When unstrained Mo2ZrO8 (C2/c) is measured, the volume is 13.00 Å³/atom (diffraction). SevenNet-0 (machine-learned potential) gives beta-Mo₂ZrO₈ (+2% uniaxial strain parallel to [100]) a volume of 13.7 Å³/atom.
As measured, Ag (Fm-3m) has a volume of 17.06 Å³/atom (diffraction). DFT-PBE predicts that Ag [I4/mmm] has a volume of 18.0 Å³/atom.
PBEsol0 gives rhombohedral NbTaLi₂S₆ [R3] a theoretical band gap of 2.08 eV.
DFT-PBE predicts that tetragonal Al₂YLaO₆ [I-42m] has a theoretical band gap of 3.72 eV.
RPBE+D3 predicts that InLiO [C2/m] (at 4 GPa) has a density of states within about 0.4 eV of the Fermi level of 0.128 states/eV per atom.
DFT-PBEsol predicts that trigonal PdRb₂C₂ [P-3m1] has a lowest optical phonon at the zone centre (negative if imaginary) of 38.47 cm⁻¹, a mean electronic relative permittivity of 5.360 and a long-wavelength refractive index (mean over directions) of 2.315.
DFT-r2SCAN predicts that monoclinic In₂Ni₃Sb₂ [Cm] ((010) biaxial strain, ε = +3%) has a density of states within about 0.2 eV of the Fermi level of 0.422 states/eV per atom.
DFT-r2SCAN predicts that B2 RbBr (+1.5% uniaxial strain parallel to [110]) has an energy relative to the unstrained cell of 0.492 meV/atom and a uniaxial stress, positive in tension of 0.321 GPa.